Compound & Symmetry & System & measured & Theory & Remark & Result \\
\hline
ordered Cu$_{3}$P$_{0.5}$As$_{0.5}$ & No. 123 & neutral As$_{\mathrm{Cu}}$ (next to 4 As and 8 Cu), 32-site supercell & - & DFT (PBEsol) & - & average DOS within approximately ±0.4 eV of the Fermi level 0.287 states/eV per atom \\
galena (PbS) & No. 225 & (110) slab, thickness t = 12.5 Å & PbS (Fm-3m): electron affinity = 4.6 eV (300 K) & DFT (r2SCAN) & - & EA 3.31 eV \\
strontium hafnium titanium oxide Sr$_{2}$HfTiO$_{6}$ & No. 87 & - & - & DFT (PBE) & - & a 5.671 Å; lattice constant c 8.132 Å; crystal density 6.319 g/cm^3; mean nearest-neighbour distance 2.122 Å; shortest nearest-neighbor distance 1.981 Å \\
Si-III & - & (110) slab, 14.1 Å thick hydrogen-passivated film & - & RPBE & - & EA 4.21 eV \\
Sb$_{2}$SeTe$_{2}$ & No. 160 & 2D slab, 1 ML & - & PW91 & - & reciprocal of the direction-averaged inverse hole effective mass 0.304 mₑ \\
Gd8O8Se3S & P-3m1 & - & - & SevenNet-l3i5 (machine-learned potential) & - & elastic stiffness c44 55.92 GPa; max. Γ phonon freq. (computed cell) 468.3 cm^-1; alloy formation enthalpy from the P-3m1 parent compounds Gd$_{2}$O$_{2}$Se and Gd$_{2}$O$_{2}$S 3.321 meV per atom; VRH Poisson's ratio 0.293; v$_{L}$ (polycrystal) 4.713 km/s; transverse elastic wave velocity in the polycrystal 2.552 km/s \\
Cd$_{2}$Zn$_{3}$S$_{4}$Te & No. 160 & (11-20) slab, thickness t = 6.1 Å & - & DFT (PBE) & - & mean nearest-neighbour distance 2.391 Å; separation of the film's two opposite outermost atomic planes 5.155 Å; shortest nearest-neighbor distance 2.278 Å \\
Sn2Ge3Si3 & Pm & neutral Ge-on-Si antisite (next to 1 Ge and 3 Sn), 32-atom cell & - & LAK & - & computed HOMO-LUMO gap 0.092 eV \\
α-Fe & - & (001) slab, thickness t = 9.9 Å & Fe (Im-3m): mean surface energy = 1.95 J/m² & DFT (PBE) & - & surface formation energy 2.46 J/m2 \\
zinc telluride ZnTe & - & (110) slab, thickness t = 13.1 Å & ionisation energy = 5.75 eV ((110) face) & PBE+D3 & - & VBM depth below vacuum 5.15 eV \\
orthorhombic AgAlO$_{2}$ & - & (010) slab, thickness t = 10.3 Å & - & HSE06@PBE & - & VBM depth below vacuum 7.11 eV \\
hexagonal ReB$_{2}$ & - & neutral B$_{\mathrm{Re}}$, 54-site supercell & - & DFT (r2SCAN) & - & average nearest-neighbor outward relaxation at the defect site 0.015 Å; maximum host-atom displacement 0.087 Å \\
gadolinium oxide Gd$_{2}$O$_{3}$ & No. 167 & (0001) slab, thickness t = 7.5 Å & - & PET-OMat-S (machine-learned potential) & - & surface formation energy 1.15 J/m2 \\
zinc-blende CuBr & - & - & volume = 23.03 Å³/atom (diffraction) & PET-OMAD-S (machine-learned potential) & - & cell volume per atom 21.8 A^3/atom \\
intermetallic TiAu$_{2}$ & No. 139 & (001) slab, thickness t = 12.7 Å & - & DFT (PBE) & - & average DOS within approximately ±0.2 eV of the Fermi level 0.961 states/eV per atom; spin polarisation of the electronic states near the Fermi level 27.80 %; largest atomic spin magnetic moment 0.546 μ_B \\
ordered In$_{0.6}$Al$_{0.4}$As & No. 160 & (11-20) slab, thickness t = 8.4 Å & - & HSE03 & - & computed minimum direct band gap 1.691 eV \\
tantalum niobium nitride Ta$_{5}$NbN$_{6}$ & No. 189 & (10-10) slab, thickness t = 13.5 Å & - & DFT (PBEsol) & - & surface formation energy 3.52 J/m2 \\
C1b NiMnSb & - & (110) slab, thickness t = 6.3 Å & - & DFT (PBE) & - & mean nearest-neighbour distance 2.506 Å; separation of the film's two opposite outermost atomic planes 4.412 Å; shortest nearest-neighbor distance 2.422 Å \\
GaAl$_{4}$AsSb$_{4}$ & No. 1 & (010) slab, thickness t = 6.5 Å & - & DFT (r2SCAN) & - & mean nearest-neighbour distance 2.576 Å; separation of the film's two opposite outermost atomic planes 4.925 Å; shortest nearest-neighbor distance 2.425 Å \\
hafnium tantalum niobium nitride HfTa$_{2}$Nb$_{3}$N$_{6}$ & No. 6 & neutral Nb$_{\mathrm{Ta}}$ (site 2 of 2), 24-atom simulation cell, with respect to the elemental phases & - & DFT (PBEsol) & - & energy of formation -0.17 eV \\
ordered AlP$_{0.5}$As$_{0.5}$ & No. 160 & neutral P$_{\mathrm{As}}$, 52-site supercell & - & DFT (PBE) & - & average nearest-neighbor outward relaxation at the defect site -0.067 Å; maximum host-atom displacement 0.068 Å \\
ordered Ta$_{0.5}$Nb$_{0.5}$Co$_{3}$ & No. 123 & Cu$_{\mathrm{Co}}$ (next to 8 Co and 4 Ta), 16.7% Cu doping & - & DFT (LDA) & doubtful: the average over energy may be far from the value at the Fermi level itself, and can even change the other way & average DOS within approximately ±0.4 eV of the Fermi level 0.801 states/eV per atom \\
HfO2 & P42/nmc & (100) surface, 7.1 Å film & HfO2 (phase not stated): electron affinity = 2.5 eV & DFT (PBE) & - & EA 2.02 eV \\
Mg2ZnO3 & P-3m1 & (11-20) surface, 4.5 Å film & - & DFT (PBEsol) & - & VBM depth below vacuum 4.33 eV \\
CdHgSeTe & No. 156 & (11-20) slab, thickness t = 6.7 Å & - & DFT (PBEsol) & - & VBM depth below vacuum 5.49 eV \\
SnGeSi & No. 8 & - & - & DFT (r2SCAN) & - & cell volume per atom 25.5 A^3/atom \\
hessite (Ag$_{2}$Te) & - & (001) slab, thickness t = 11.6 Å & - & DFT (PBE) & - & mean nearest-neighbour distance 2.812 Å; separation of the film's two opposite outermost atomic planes 9.451 Å; shortest nearest-neighbor distance 2.748 Å \\
MgCd2PAs & P3m1 & (11-20) surface, 8.4 Å film & - & DFT (PBEsol) & - & surface formation energy 0.68 J/m2 \\
TiSiO$_{4}$ & No. 44 & (110) slab, thickness t = 4.9 Å & - & hybrid DFT (HSE06) & - & computed energy band gap 1.71 eV \\
CaGa2As2 & R-3m & (11-20) surface, 4.0 Å film & - & DFT (r2SCAN) & - & EA 2.96 eV \\
lithium beryllium arsenide LiBeAs & No. 129 & (100) slab, thickness t = 5.6 Å & - & PET-OMat-S (machine-learned potential) & - & surface formation energy 0.62 J/m2 \\
rutile-type PdF2 & P42/mnm & - & formation enthalpy = -495 kJ/mol (at 298 K, by solution calorimetry) & DFT (PBEsol) & - & enthalpy of formation -1.02 eV per atom \\